DFT results

SrHfO3 (space group Pnma)
functional: DFT (PBE)
volume per atom: 14.0 Å^3/atom

Mn<sub>4</sub>BaKP<sub>4</sub> (space group P4/mmm, tetragonal)
functional: DFT (r2SCAN)
volume per atom: 21.0 Å^3/atom

Mn<sub>7</sub>PoO<sub>12</sub> (space group Im-3, cubic)
functional: DFT (r2SCAN)
volume per atom: 10.4 Å^3/atom

Pb2MnWO6 (space group R3)
functional: r2SCAN+U
volume per atom: 13.5 Å^3/atom

CsSbB<sub>2</sub>O<sub>6</sub> (space group Cc, monoclinic)
functional: r2SCAN+rVV10
volume per atom: 13.3 Å^3/atom

La2SeI4 (space group C2/m)
functional: r2SCAN+rVV10
volume per atom: 35.0 Å^3/atom

Al<sub>4</sub>Nb<sub>4</sub>Si<sub>2</sub>C<sub>9</sub> (space group P-3m1, trigonal)
functional: DFT (r2SCAN)
volume per atom: 11.1 Å^3/atom

RbAsO<sub>2</sub> (rubidium metaarsenite) (space group Pbcm, orthorhombic)
functional: DFT (r2SCAN)
volume per atom: 19.9 Å^3/atom
measured: volume 19.13 Å³/atom (diffraction)